Within DFT-HSE06, Co substituting for Ga (4-fold site) in Ca2Ga2O5 (Ima2) (25% Co) is found to have a unit-cell edge length a of 14.65 Å, a b-axis length of 5.549 Å, a c of 5.365 Å, a mean distance between the dopant and its 4 nearest neighbours of 1.867 Å and a relative change in volume per atom of 0.059 %.
Within HSE06@PBE, a free-standing 2D crystal of Sn3S4Se2 (C2/m, no. 12) (1 layer) is found to have a calculated smallest direct gap of 1.727 eV.
Within DFT-HSE06, RbMgIrCl6 (11-20) (P312, no. 149) (12.5 Å film) is found to have an electron affinity (EA) of 4.69 eV.
Within r2SCAN+rVV10, selenium at the iodine position in CaMn2I6 (P-31m, no. 162) (1 in 18) is found to have a unit-cell edge length a of 7.284 Å, a c of 6.909 Å, a mean distance between the dopant and its 3 nearest neighbours of 2.640 Å and a relative change in volume per atom of -1.791 %.
Neutral antisite ruthenium on the lanthanum sublattice (site 3 of 3) in La5Ru2Sn (Fmmm, no. 69) (32-atom cell) was studied in HISS, where its DOS near E_F (about ±0.4 eV) equals 0.612 states/eV per atom.
Within DFT-r2SCAN, Ca6ZnGa (1 0 0) (I4/mmm, no. 139) (5.2 Å film) is found to have a work function Φ of 2.95 eV.
Within vdW-DF3-opt1, CaRhSb2 (1 0 0) (P4/nmm, no. 129) (4.3 Å film) is found to have a work function Φ of 4.60 eV.
Within DFT-HSE06, S substituting for P (site 5 of 5) in Ga5Al3P5As3 (Pm) (1 in 10) is found to have a calculated maximum bandgap in the neighbourhood of the Fermi energy of 0.520 eV and a calculated E_LUMO − E_HOMO of 0.000 eV.
SbBO3 (P-1, no. 2) was studied in HSE06+D3(BJ), where its calculated smallest direct gap equals 4.861 eV and its harmonic average of the effective mass of holes over crystal directions equals 1.506 m₀.
Within DFT-HSE06, RhAuCuZn (1 1 0) (F-43m, no. 216) (6.4 Å film) (remark: doubtful) is found to have a work function Φ of 4.78 eV.
Within DFT-PBEsol, AgNbSe3 (1 0 0) (Cmcm, no. 63) (6.9 Å film) is found to have a calculated smallest direct gap of 0.346 eV.
Within DFT-PBEsol, CsTlTeSe2 (0 1 0) (C2/m, no. 12) (8.1 Å film) is found to have an electron affinity (EA) of 3.66 eV.
Within DFT-PBEsol, K2LiNiF6 (Fm-3m, no. 225) is found to have a highest spin moment of any atom of 0.804 Bohr magnetons.
The (100) surface of Nb2WMo6 (C2/m) (6.1 Å film) was studied in HSEsol (remark: doubtful: it includes the strain energy of another functional's geometry), where its specific surface energy equals 3.69 J/m^2.
HfAuZn4 (11-20) (P6/mmm, no. 191) (4.3 Å film) was studied in HISS, where its calculated VBM–CBM gap equals 0.00 eV.
Within SevenNet-l3i5 (machine-learned potential), a neutral Cu vacancy (site 1 of 2) in AuCu6Ga (P-6m2) (24-atom cell, from the pure elements) is found to have a ΔE_f of 0.68 eV.
Within MACE-MPA-0 (machine-learned potential), a neutral Ce vacancy in MgCe2Si2 (P4/mbm) (30-atom cell, from the pure elements) is found to have a ΔE_f of 2.80 eV.
Within DFT-HSE06, a neutral missing magnesium atom in Fr2MgH4 (I4/mmm, no. 139) (63-atom cell) (remark: doubtful: the cell's symmetry or starting geometry may have kept it from a lower structure) is found to have a calculated maximum bandgap in the neighbourhood of the Fermi energy of 3.277 eV, a total spin magnetic moment of the cell of 2 Bohr magnetons and a highest spin moment of any atom of 0.511 Bohr magnetons.
Within GW (G0W0@HSE06), sulfur at the oxygen position (site 2 of 2) in fergusonite LaNbO4 (C2/c, no. 15) (1 in 16) is found to have a calculated maximum bandgap in the neighbourhood of the Fermi energy of 4.866 eV and a calculated E_LUMO − E_HOMO of 4.866 eV. As measured, undoped LaNbO4 (monoclinic fergusonite, C2/c) has a band gap of 4.35 eV (powder, UV-vis diffuse reflectance).
Within r2SCAN+SOC, Y4ZnAl3 (1 1 0) (P4/mmm, no. 123) (12.4 Å film) is found to have a work function Φ of 3.53 eV.
Fe4Rh5Cu (P4/mmm) was studied in PET-OMat-S (machine-learned potential), where its volume equals 13.4 Å^3/atom.
Sb substituting for Te in Ga2TeSe (P63mc) (under +0.8% of biaxial strain in the (0001) plane, 1 in 8) was studied in rev-vdW-DF2, where its unit-cell edge length a equals 3.987 Å, its mean distance between the dopant and its 3 nearest neighbours equals 2.636 Å and its relative change in volume per atom equals -0.648 %.
Potassium at the lanthanum position (next to 3 As, 2 Bi and 1 Te) in La6BiAs3Te2 (P-1, no. 2) (1 in 18) was studied in PET-OMat-S (machine-learned potential), where its substitution energy E_sub equals 2.18 eV.
MgCd2Hg2Te5 (Imm2) was studied in HISS, where its calculated VBM–CBM gap equals 1.38 eV.